formula & symmetry & system & functional & remark & result & experiment \\
\hline
MgZn$_3$Te$_4$ & P-43m, cubic & - & DD-r2SCANH with spin-orbit coupling & - & theoretical electronic band gap 2.4 eV & MgZn3Te4 (alloy, F-43m): band gap = 2.4 eV (UV-vis-NIR transmittance) \\
CaScGaO$_4$ & Pnma, orthorhombic & (001) surface plane & r²SCAN & - & E$_{vac}$ − E$_{VBM}$ 6.2 eV & - \\
B20 CoSi & - & (201) surface plane, spin polarization neglected & r²SCAN & - & specific surface energy 2.2 J m-2 & - \\
NaZrTi$_4$NbSi$_{10}$As$_2$ & Pmm2, orthorhombic & - & r²SCAN & - & ΔE$_f$ -0.6 eV/atom & - \\
CdSc$_2$Ga$_4$TiO$_{12}$ & P-1, triclinic & - & r2SCAN, of the electrons alone, at long wavelengths & - & refractive index anisotropy (Δn) 0.095; refractive index 2.022 & - \\
CsLa$_7$Al$_4$Ge$_4$As$_2$Te$_2$ & R-3m, rhombohedral & - & r2SCAN+rVV10 & - & bulk modulus B$_0$ 60 GPa & - \\
Ba2SrO(O2)2 & I4/mmm & - & TASK & - & theoretical min. direct gap minus E$_g$ (TASK mGGA) 0.00 eV & - \\
Y$_3$Zr$_2$Sn$_3$ & P6$_3$/mcm, hexagonal & (0001) surface plane & PET-MAD, on structures that it relaxed and DFT didn't & on (0001), next to Zr & E$_a$(CH$_4$(g) dissociative adsorption, MLIP//MLIP) 0.38 eV; CH$_4$ dissociation barrier from the adsorbed state, with energies and relaxed structures from a machine-learned interatomic potential 0.69 eV; transition-state energy for CH$_4$ dissociation (MLIP energies and geometries) 0.38 eV & - \\